Measurements on AlO(OH) (Pnma) find a formation enthalpy of -1000 kJ/mol (evaluated fit to measured solubilities and phase equilibria). We ran HSE06 hybrid DFT on diaspore (AlO(OH)) (Pnma) and found that its energy of formation is -2.39 eV/atom.
In experiments on FeCO3 (R-3c), the formation enthalpy is -740.6 kJ/mol (298 K). When siderite (FeCO3) (R-3c) (on the r2SCAN+U structure) is calculated with RPA (remark: from ferromagnetic bcc Fe and O₂ molecules), the energy of formation is -1.50 eV/atom.
In the lab, ZrN (Fm-3m) shows a formation enthalpy of -87 kcal/mol (298 K). We ran DFT (PBE) on rock-salt ZrN (Fm-3m) and found that its energy of formation is -1.73 eV/atom.
We ran DFT (PBE) on SrIn2O4 (Pnma) and found that its energy of formation is -1.94 eV/atom.
When SrWO4 (I41/a) is measured, the formation enthalpy is -1639 kJ/mol, or -2.832 eV/atom (298 K, Barin's thermochemical tables). When scheelite SrWO4 (I41/a) is calculated with PET-MAD (a learned potential that was trained on r2SCAN), at its own relaxed structure and not DFT's, the energy of formation is -2.90 eV/atom.
As measured, CaZrO3 (Pnma) has a formation enthalpy of -1766.9 kJ/mol (298 K). We ran BLYP on orthorhombic CaZrO3 (Pnma) and found that its energy of formation is -3.47 eV/atom.
When TbB4 (P4/mbm) is calculated with AM05, the energy of formation is -0.62 eV/atom.
We ran r2SCAN+D3 on Bi2I4O13 (P212121) and found that its energy of formation is -0.65 eV/atom.
When WB4 (P63/mmc) is calculated with revTPSS, the energy of formation is -0.26 eV/atom.
When NiNb2O6 (Pbcn) is calculated with revPBE+D3 (remark: D3 may have made this false), the energy of formation is -2.10 eV/atom.
In experiments on CaGeO3 (P-1), the formation enthalpy is -1280 kJ/mol, or -2.66 eV/atom (298 K, thermochemical tables). When CaGeO3 perovskite (Pnma) is calculated with DFT-LDA, the energy of formation is -2.65 eV/atom.
When PtS (P42/mmc) is measured, the formation enthalpy is -20.18 kcal/mol (298 K). When PtS (P42/mmc) (on the r2SCAN structure) is calculated with RPA, the energy of formation is -0.43 eV/atom.
As measured, CsCl (Pm-3m) has a formation enthalpy of -2.2959 eV/atom (298 K). When alpha-CsCl is calculated with vdW-DF3-opt2, the energy of formation is -2.18 eV/atom.
When TlAsSe2 (P21/c) is calculated with vdW-DF2, the energy of formation is -0.28 eV/atom.
When α-TiAu is calculated with BLYP, the energy of formation is -0.45 eV/atom.
In the lab, AlN (P63mc) shows a formation enthalpy of -318.6 kJ/mol (hexagonal). When wurtzite AlN is calculated with SCAN, the energy of formation is -1.67 eV/atom.